Computed values

formula	symmetry	system	theory	remark	result	experiment
HfSnS₄	Imma, #74	-	GGA-PBE	-	unit-cell edge length a 7.324 Å; unit-cell edge length b 7.428 Å; unit-cell parameter c 10.62 Å; crystallographic density D_x 4.893 g/cm³; average nearest-neighbour interatomic distance 2.567 Å; shortest interatomic distance d_min 2.551 Å	-
ordered AlP₀.₆As₀.₄	I4̄m2, #119	point defect V_{As}[0], 50 atoms per supercell, pure elements as reference	TPSS	doubtful: it includes the strain energy of another functional's geometry	E_f 3.7 eV	-
Ag₂NiSn	P4/nmm, #129	(100) slab, 4.2 Å slab	GGA-PBEsol	-	WF 4.3 eV	-
B2 TiRu	-	(110) slab, 12.9 Å slab	LDA	-	calculated energy band gap 0.0 eV	bulk TiRu (B2, Pm-3m): band gap = 0 eV (a metal, no gap)
MnFe	P4/mmm, #123	(110) slab, 5.1 Å slab	GGA-PBEsol	doubtful	density of states within about 0.2 eV of the Fermi energy 2.391 states/eV per atom	-
Li2PdGa	F-43m	(110) surface, 12.8 Å film	r²SCAN	-	calculated energy band gap 0.0 eV	-
stishovite (SiO₂)	-	point defect N_{O}, 6.25% N doping, +1% biaxial strain in the (001) plane	HSEsol	-	calculated largest gap near E_F 4.274 eV; calculated ε(lowest unoccupied) − ε(highest occupied) 2.692 eV; total spin moment per cell 1 μ_B; largest local spin magnetic moment μ_spin 0.598 μ_B	undoped SiO2 (P42/mnm): optical gap = 8.75 eV (single crystal, 290 K, optical absorption threshold)
Na₆ZnSe₄	P6₃mc, #186	-	HSE06@PBE	-	calculated energy band gap 2.6 eV	band gap = 3.0 eV (powder, diffuse reflectance)
Al₂NP	P3m1, #156	-	GGA-PBE	-	heat of formation -0.7 eV atom⁻¹	-
Ga2Al3Sb5	Cm	(11-20) surface, 8.7 Å film	MS2	doubtful: it includes the strain energy of another functional's geometry	E_surf 0.6 J/m^2	-
MgZn2O3	P-3m1	Sb substituting for Mg, under +3% of biaxial strain in the (0001) plane ({111} on the underlying cubic axes), 1 in 4	GGA-PBEsol	-	substitutional energy 6.4 eV	-
Mg6ZnS7	R-3m	Al substituting for Mg (site 2 of 3), 16.7% Al	GGA-PBEsol	-	unit-cell edge length a 3.646 Å; unit-cell parameter c 62.26 Å; average bond length at the dopant site (6 nearest neighbors) 2.502 Å; volume change per atom -0.396 %	-
Zn₇CdS₂Se₂Te₄	Pm, #6	-	GGA-PBEsol	-	mean Cd–neighbor distance (4 nearest neighbors) 2.592 Å; mean Zn–neighbor distance (4 nearest neighbors) 2.529 Å	-
TiSnS4	P2/m	-	SevenNet-l3i5 (machine-learned potential)	doubtful: it includes the strain energy of another functional's geometry	heat of formation -0.8 eV atom⁻¹	-
TaNb₂WO₈	Cmm2, #35	(010) slab, 10.5 Å slab	GGA-PBE	-	WF 4.0 eV	-
RhPb₂	I4/mcm, #140	(101) slab, 11.0 Å slab	GGA-PBEsol	-	average nearest-neighbour interatomic distance 2.781 Å; geometric slab thickness excluding atomic radii 9.417 Å; shortest interatomic distance d_min 2.677 Å	-
Sc₂GaN₃	P3̄m1, #164	-	HSE	-	calculated largest gap near E_F 1.865 eV; calculated ε(lowest unoccupied) − ε(highest occupied) 1.865 eV	-
InTe	P6₃/mmc, #194	2D sheet, 1-layer-thick film	PBE+D3	-	ionization potential 5.4 eV	-
InGa₃N₂As₂	Fmm2, #42	-	PET-OMat-S (machine-learned potential)	-	bulk modulus B_0 86 GPa	-
Mn₂PdNi	P4/mmm, #123	(110) slab, 6.1 Å slab	vdW-DF-C09	-	magnetization M 2.2 Bohr magnetons per atom	-
InGaAlN₃	P2₁, #4	-	GGA-PBE	-	electron effective mass 0.20 m₀	-
Li₄NH	I4₁/a, #88	(001) slab, 7.4 Å slab	HSE06@PBE	-	calculated minimum vertical band gap 2.121 eV	-
NbMoSe4	Pmmn	sheet, 2 layers	LDA	-	density of states within about 0.2 eV of the Fermi energy 0.648 states/eV per atom	-
InGa₂SbAs₂	P3m1, #156	(112̄0) slab, 4.2 Å slab	SevenNet-0 (machine-learned potential)	-	E_surf 0.3 J/m^2	-